Calculated properties

We ran HSE06 hybrid DFT on Ni5Ru4 (space group I4/mmm) (cell parameters taken from Fe4Ni5) (remark: doubtful: it relaxed to a cell whose proportions differ from the given one's by over 8%) and found that its theoretical energy gap is 0.00 eV.
Experiment gives MnCo2Ge (Fm-3m) an ordered moment of 3.25 μB (for Mn, XMCD). When MnCo2Ge (space group Fm-3m) is calculated with TM, the average DOS within approximately ±0.2 eV of the Fermi level is 0.324 states/eV per atom, the mean Fermi speed is 4.980 10⁵ m/s, the spin polarization around the Fermi energy is 98.95 % and the maximum local spin moment is 3.017 Bohr magnetons.
We ran HSE06 hybrid DFT on TiSn2Te2Se4 (space group C2/m) and found that its theoretical energy gap is 0.00 eV.
When CoNa2Se2 (space group Ibam) (collinear up-up-down state) is calculated with DFT-LDA, the magnetic moment per atom is 0.07 μ_B/atom.
We ran TM on Al8Ni4PtCo (space group P2/m) and found that its average DOS within approximately ±0.4 eV of the Fermi level is 0.289 states/eV per atom.
We ran HSE06 hybrid DFT on Hg3BeTe4 (space group R3m) and found that its theoretical energy gap is 0.44 eV.
When Sn2SiGe2 (space group R3m) (+2.4% biaxial strain in the (0001) plane, other dimensions held) is calculated with SevenNet-0 (machine-learned potential), the total energy per atom referenced to zero strain is 9.347 meV per atom and the direction-averaged in-plane stress σip (positive for tension) is 2.188 GPa.
Measurements on TaLiO3 (R3c) at ambient pressure find a volume of 10.56 Å³/atom (diffraction). When TaLiO3 (space group Pnma) (at 3 gigapascals) is calculated with CHGNet 0.3.0 (machine-learned potential), the volume per atom is 10.4 Å³/atom.
When NbCu3S3Se (space group R3m) is calculated with PET-OMat-S (machine-learned potential), the c44 is 30.90 GPa, the ν_VRH is 0.239, the polycrystalline longitudinal sound velocity is 4.010 km s⁻¹, the polycrystalline transverse sound velocity is 2.349 km s⁻¹ and the ΘD (elastic) is 279.1 K.
When Ni2MoTaTi2 (space group P4mm) is calculated with HSE12s, the average DOS within approximately ±0.2 eV of the Fermi level is 0.777 states/eV per atom.
We ran B1WC on C20H18 (space group C2) ((001) plane strained biaxially by +3.6%) and found that its theoretical Eg (direct) is 4.252 eV.
In experiments on unstrained TaO2 (I41/a), the volume is 11.31 Å³/atom (diffraction). We ran r2SCAN meta-GGA on rutile TaO2 (space group P42/mnm) (+2.25% uniaxial strain along [100]) and found that its volume per atom is 11.8 Å³/atom.
Experiment gives Ta2Ca2O7 (Fd-3m) a = 10.42 Å (pyrochlore). We ran HSE06 hybrid DFT on cubic pyrochlore Ta2Ca2O7 and found that its lattice constant a is 10.44 Å, its calculated density is 6.468 g/cc, its nearest-neighbor distance averaged over all atoms is 2.051 Å, its min. O–1NN distance is 1.972 Å and its longest O–neighbour distance in the first coordination sphere is 2.260 Å.
We ran r2SCAN+rVV10 on CuO (space group Cmce) (applied [010]–[100] shear of +1.5%) and found that its nearest-neighbor distance averaged over all atoms is 1.962 Å, its min. O–1NN distance is 1.962 Å and its longest O–neighbour distance in the first coordination sphere is 1.966 Å.
When Pb3SnMn2 (space group Fmm2) is calculated with DFT (PBEsol), the lattice constant a is 5.531 Å, the b-axis length is 9.594 Å, the c is 9.777 Å, the calculated density is 10.88 g/cc, the nearest-neighbor distance averaged over all atoms is 2.851 Å and the min. Mn–1NN distance is 2.765 Å.
When IrTi3N (space group Pm-3m) is calculated with r2SCAN meta-GGA, the formation energy is -1.25 eV per atom.
When SnCd5Se3TeS2 (space group Cm) is calculated with DFT (PBEsol), the volume per atom is 22.7 Å³/atom.
We ran HISS on Ni2Pt2Co3Mn (space group P-4m2) (at 4 gigapascals) and found that its average DOS within approximately ±0.2 eV of the Fermi level is 0.337 states/eV per atom, its spin polarization around the Fermi energy is -38.16 % and its maximum local spin moment is 4.064 Bohr magnetons.
When Co7W (space group Fm-3m) ((001) plane strained biaxially by -1%) is calculated with DFT-LDA, the magnetic moment per atom is 0.81 μ_B/atom.
Measurements on GaSe (P63/mmc) find a volume of 24.13 Å³/atom (diffraction). We ran DFT-LDA on GaSe (space group Fm-3m) and found that its volume per atom is 19.6 Å³/atom.
When TlBiF6 (space group Fm-3m) (-2.4% uniaxial deformation along [001]) is calculated with HSE06 hybrid DFT, the calculated density is 5.183 g/cc, the nearest-neighbor distance averaged over all atoms is 2.153 Å, the min. F–1NN distance is 2.109 Å, the longest F–neighbour distance in the first coordination sphere is 2.253 Å and the mean transverse normal strain is 0.257 %.
We ran PET-OMat-S (machine-learned potential) on Sn5Ti3 (space group Pmmm) and found that its volume per atom is 21.6 Å³/atom.
We ran r2SCAN meta-GGA on AlRuZr4C2 (space group P-6m2) (at 4 gigapascals) and found that its volume strain εV is -2.511 %.
We ran B1WC on K2NaP (space group P63/mmc) and found that its theoretical energy gap is 1.20 eV.